## tetragonal Fe5Li3S8 (P-42m, tetragonal)
r2SCAN+rVV10 results
ΔH_f: -0.8 eV/atom

## rhombohedral LuSiH4Cl3 (R-3, rhombohedral)
PBE0 results
magnetic moment: 0.0 μ_B/atom

## rhombohedral VFe3O6 (R32, rhombohedral)
r2SCAN+U results
density: 5.14 g cm⁻³
decomposition energy (negative if stable): 12 meV atom⁻¹

## monoclinic In2BeAt4 (P21, monoclinic)
HSE06 results
calculated electronic band gap: 2.4 eV

## Ti2ZnO (P63/mmc)
PBE results
ΔH_f: -1.3 eV/atom

## LiZnPS4 (I-4)
PBE results
ΔH_f: -0.7 eV/atom

## K7Mn2O6Br3 (Cm)
r2SCAN results
atomic volume: 27 Å^3/atom

## Sr2NiRhO6 (I4/m)
r2SCAN results
atomic volume: 12 Å^3/atom

## orthorhombic Y2Te3 (Pnma, orthorhombic)
r2SCAN+rVV10 results
density: 6.16 g cm⁻³
decomposition energy (negative if stable): 30 meV atom⁻¹
E_coh: 4.89 eV/atom

## FeI2F (P42/mmc)
r2SCAN+rVV10 results
maximum atomic magnetic moment μ_max: 3.64 Bohr magnetons
saturation magnetization: 0.00 T
min(E_non-FM) − E_FM: -42 meV per magnetic atom

## trigonal Mg2BaSb2 (P-3m1, trigonal)
HSE06 results
calculated smallest direct gap: 2.12 eV

## rhombohedral InF3 (R-3c, rhombohedral)
r2SCAN+U results
atomic volume: 15 Å^3/atom
experiment: volume = 15.19 Å³/atom (diffraction)

## VMnNi2As2 (P-4m2)
r2SCAN results
magnetic moment: 1.0 μ_B/atom

## cubic BiAgTe2 (Fd-3m, cubic), element: Ag
PBEsol, harmonic results
DFT-PBEsol per-axis ⟨u²⟩^(1/2) of Ag at T = 298 K: 0.144 Å

## rhombohedral Ga2NiCo4Fe3 (R3m, rhombohedral)
PBEsol results
ΔH_f: -0.2 eV/atom

## TlCaCl3 (Pm-3m)
r2SCAN results
incompressibility: 29 GPa